First-principles data

Formula; Space group; Method; Theoretical VBM–CBM gap [eV]; measured
HgCd₄Te₅; R3m, rhombohedral; evGW0; 1.09; HgCd4Te5 (alloy, F-43m): band gap 1.05 eV (300 K, optical transmission)
Cu₂BeGeTe₄; I4̄, tetragonal; r2SCANh; 0.70; -
La₃Sb₅O₁₂; I4̄3m, cubic; DD-r2SCANH with spin-orbit coupling; 5.09; -
KCuSe; P6₃/mmc, hexagonal; hybrid DFT (HSE06); 1.42; -
SnSe; I4mm, tetragonal; HSE06 with spin-orbit coupling; 0.09; SnSe (orthorhombic distorted rock salt): band gap 0.9 eV (300 K, indirect)
LaInS₃; Pnma, orthorhombic; DD-RSH-CAM with spin-orbit coupling; 1.95; -
ZnSc₆S₄; Cmcm, orthorhombic; DFT (r2SCAN); 0.00; -
La₂Zr₂O₇ pyrochlore; -; DFT (r2SCAN); 4.56; -
Ac₂SnTe; I4₁/amd, tetragonal; hybrid DFT (HSE06); 0.00; -
Sr₂GeO₄; P2₁/c, monoclinic; r2SCAN+rVV10; 4.53; -
CsHgI₃; C2/m, monoclinic; G0W0 with spin-orbit coupling; 3.37; -
BaGa2SiS6; P1; DD-RSH-CAM with spin-orbit coupling; 4.32; BaGa2SiS6 (trigonal, R3): band gap 3.75 eV
SrZnMn(PO₄)₂; P1̄, triclinic; r2SCAN+U; 3.83; -
TlAg(SeO4)2; C2/m; hybrid DFT (HSE06); 2.01; -
wurtzite GaP; P63mc; hybrid DFT (HSE06); 2.12; GaP (P63mc): band gap 2.19 eV (nanostructure, film, 10 K, photoluminescence excitation)
Ca₄OF₆; P4₂/nmc, tetragonal; DD-RSH-CAM; 9.23; -
MgIrBr₆; C2, monoclinic; hybrid DFT (HSE06); 0.45; -
Li₅InS₄; P2₁/m, monoclinic; r2SCANh; 3.67; -
Si₃C; P4̄m2, tetragonal; DFT (r2SCAN); 0.00; -
Ba₂CuO₂Cl; R3̄m, rhombohedral; hybrid DFT (HSE06); 3.95; -
cubic BaCl2; Fm-3m; hybrid DFT (HSE06); 6.91; -
Ag2GeTeO6; R3; hybrid DFT (HSE06); 2.00; -
YTaRu₂; P4/mmm, tetragonal; DFT (r2SCAN); 0.00; -
CaLu2O4; Cmcm; DD-r2SCANH with spin-orbit coupling; 5.89; -